Ta₂O₅ [Pbam, No. 55], zirconium dopant on a tantalum site (Zr_Ta), 1 in 8 / DFT (PBEsol) / lattice constant a: 5.891 Å / lattice constant b: 12.02 Å / lattice constant c: 3.658 Å / mean distance from the doped site to its 5 nearest neighbours: 2.027 Å / change in volume per atom: 6.234 %
TiTaC₂ [R3̄m, No. 166] / DFT (PBEsol) / lattice constant a: 3.098 Å / lattice constant c: 15.12 Å / density: 10.02 g/cm³ / mean distance to the nearest neighbour: 2.182 Å / shortest distance between two atoms: 2.175 Å
WMo5 [P4/mmm] / DFT (PBEsol) / lattice constant a: 3.134 Å / lattice constant c: 9.415 Å / density: 11.91 g/cm³ / mean distance to the nearest neighbour: 2.714 Å / mean distance from W to its 8 nearest neighbours: 2.719 Å
CoAl [P6₃/mmc, No. 194] / DFT (PBEsol) / lattice constant a: 2.683 Å / lattice constant c: 7.689 Å / density: 5.952 g/cm³ / mean distance to the nearest neighbour: 2.469 Å / shortest distance between two atoms: 2.469 Å; vs expt.: CoAl (B2, Pm-3m): density = 6.14 g/cm³ (from lattice parameters)
Ga3BAs4 [P-43m], S substituting for As, 1 in 16 / DFT (PBE) / lattice constant a: 5.536 Å / mean distance from the doped site to its nearest neighbour: 2.087 Å / change in volume per atom: 0.231 %
Ac₂O₂BrCl [P4mm, No. 99], selenium dopant on a chlorine site (Se_Cl), 1 in 4 / DFT (r2SCAN) / lattice constant a: 4.281 Å / lattice constant c: 7.496 Å / mean distance from the doped site to its 18 nearest neighbours: 3.665 Å / change in volume per atom: 1.377 %
ordered Ge₀.₃Si₀.₇ [Cm, No. 8] / DFT (PBE) / lattice constant a: 13.03 Å / lattice constant b: 3.927 Å / lattice constant c: 9.622 Å
BaSeS [Cc] / DFT (PBE) / lattice constant a: 9.523 Å / lattice constant b: 4.928 Å / lattice constant c: 9.291 Å / density: 4.270 g/cm³ / mean distance to the nearest neighbour: 2.606 Å / β of the conventional cell: 117.6 °
SnSe, sheet / DFT (PBEsol) / lattice constant a: 4.236 Å / lattice constant b: 4.249 Å / mean distance to the nearest neighbour: 2.695 Å / height between the outermost atoms: 2.704 Å / mean distance from Sn to its 5 nearest neighbours: 2.940 Å
SrFe₄Sb₁₂ [Im3̄, No. 204] / DFT (PBE) / lattice constant a: 9.217 Å; vs expt.: a = 9.178 Å (filled skutterudite)
W₂MoGe₃Si₃ [Cm, No. 8] / DFT (PBE) / lattice constant a: 12.32 Å / lattice constant b: 4.648 Å / lattice constant c: 4.653 Å / density: 9.720 g/cm³ / mean distance to the nearest neighbour: 2.626 Å / β of the conventional cell: 101.0 °
Hf₂Sn₂PtSe₁₀ [P3m1, No. 156], chlorine dopant on a selenium site (Cl_Se) (site 3 of 10), 10% Cl / rev-vdW-DF2 / lattice constant a: 3.793 Å / mean distance from the doped site to its 3 nearest neighbours: 2.860 Å / change in volume per atom: 0.357 %
Hf₅Zr₂N₇ [Immm, No. 71], oxygen dopant on a nitrogen site (O_N) (site 3 of 4), 14.3% O / DFT (LDA) / lattice constant a: 3.163 Å / lattice constant b: 4.478 Å / lattice constant c: 22.24 Å / mean distance from the doped site to its 6 nearest neighbours: 2.274 Å / change in volume per atom: -0.120 %
ordered In₀.₅Al₀.₅N [P3m1, No. 156], silicon dopant on an aluminum site (Si_Al) (site 2 of 2), 1 in 8 / DFT (PBEsol) / lattice constant a: 3.305 Å / lattice constant c: 10.93 Å / mean distance from the doped site to its 4 nearest neighbours: 1.837 Å / change in volume per atom: 0.070 %
TbLaCo₄ [F4̄3m, No. 216] / DFT (PBEsol) / lattice constant a: 7.048 Å
ordered Sc₀.₅In₀.₅N [Pmm2, No. 25] / DFT (PBEsol) / lattice constant a: 3.238 Å / lattice constant b: 4.586 Å / lattice constant c: 9.624 Å / density: 6.547 g/cm³ / mean distance to the nearest neighbour: 2.251 Å / mean distance from In to its 6 nearest neighbours: 2.306 Å
RbMg4ScAs4 [P2/m] / DFT (PBEsol) / lattice constant a: 7.056 Å / lattice constant b: 4.324 Å / lattice constant c: 7.647 Å
Cs2SnI6 [Fm-3m], Cl substituting for I, 1 in 24 / DFT (PBE) / lattice constant a: 12.01 Å / mean distance from the doped site to its nearest neighbour: 2.503 Å / change in volume per atom: -0.852 %
GaAl₃AsSb₃ [R3m, No. 160] / DFT (r2SCAN) / lattice constant a: 4.277 Å / lattice constant c: 41.91 Å
In2CO [P3m1] / DFT (PBE) / lattice constant a: 3.702 Å / lattice constant c: 5.749 Å / density: 6.271 g/cm³ / mean distance to the nearest neighbour: 2.211 Å / shortest distance between two atoms: 2.191 Å
ordered In₀.₅Al₀.₅P [P3m1, No. 156], gallium dopant on an aluminum site (Ga_Al), 1 in 9 / DFT (PBEsol) / lattice constant a: 4.000 Å / lattice constant c: 6.580 Å / mean distance from the doped site to its 4 nearest neighbours: 2.402 Å / change in volume per atom: -0.045 %
Ti₂Rh₃Co₃ [P4̄m2, No. 115] / DFT (PBE) / lattice constant a: 3.718 Å / lattice constant c: 7.478 Å
WSSe [P3̄m1, No. 164], arsenic dopant on a sulfur site (As_S), under +1.5% of biaxial strain in the (0001) plane (on the ordered crystal's own axes), 1 in 8 / PBE+D3(BJ) / lattice constant a: 3.264 Å / lattice constant c: 12.33 Å / mean distance from the doped site to its 3 nearest neighbours: 2.536 Å / change in volume per atom: -0.602 %
Na₂AgCuO₄ [P1̄, No. 2], nitrogen dopant on an oxygen site (N_O) (site 2 of 2), 1 in 12 / DFT (PBE) / lattice constant a: 3.634 Å / lattice constant b: 5.493 Å / lattice constant c: 5.599 Å / mean distance from the doped site to its 2 nearest neighbours: 1.915 Å / change in volume per atom: 0.548 %
WReO₆ [P4/mmm, No. 123], tantalum dopant on a tungsten site (Ta_W), 1 in 4 / DFT (PBEsol) / lattice constant a: 5.375 Å / lattice constant c: 3.797 Å / mean distance from the doped site to its 6 nearest neighbours: 1.951 Å / change in volume per atom: 0.966 %
VCoSi [F4̄3m, No. 216] / DFT (r2SCAN) / lattice constant a: 5.381 Å
MnO [R3̄m, No. 166], nitrogen dopant on an oxygen site (N_O), 1 in 14 / DFT (r2SCAN) / lattice constant a: 3.140 Å / lattice constant c: 7.467 Å / mean distance from the doped site to its 6 nearest neighbours: 2.127 Å / change in volume per atom: -1.215 %
rock-salt RbBr [Fm-3m] / DFT (PBEsol) / lattice constant a: 6.845 Å; vs expt.: a = 6.85 Å
InGa2As2Sb [Cm], Si substituting for Ga, under -1% of biaxial strain in the (001) plane (on the ordered crystal's own axes), 1 in 10 / DFT (PBEsol) / lattice constant a: 7.313 Å / lattice constant b: 12.54 Å / lattice constant c: 4.149 Å / mean distance from the doped site to its 4 nearest neighbours: 2.459 Å / change in volume per atom: 0.097 %
pyrite-type SnO2 [Pa-3] / DFT (PBE) / lattice constant a: 5.175 Å / density: 7.223 g/cm³ / mean distance to the nearest neighbour: 2.113 Å / shortest distance between two atoms: 2.113 Å; vs expt.: SnO2 (cassiterite, P42/mnm): density = 6.95 g/cm³ (single crystal)
isoferroplatinum (Pt₃Fe) / DFT (PBEsol) (remark: not the ground state) / lattice constant a: 3.855 Å / density: 18.58 g/cm³ / mean distance to the nearest neighbour: 2.726 Å / shortest distance between two atoms: 2.726 Å; vs expt.: a = 3.866 Å (X-ray powder diffraction), density = 18.42 g/cm³ (isoferroplatinum, calculated from X-ray cell)
K2PbPCl [Cmmm] / DFT (r2SCAN) / lattice constant a: 6.392 Å / lattice constant b: 10.08 Å / lattice constant c: 5.182 Å / density: 3.500 g/cm³ / mean distance to the nearest neighbour: 2.890 Å / shortest distance between two atoms: 2.591 Å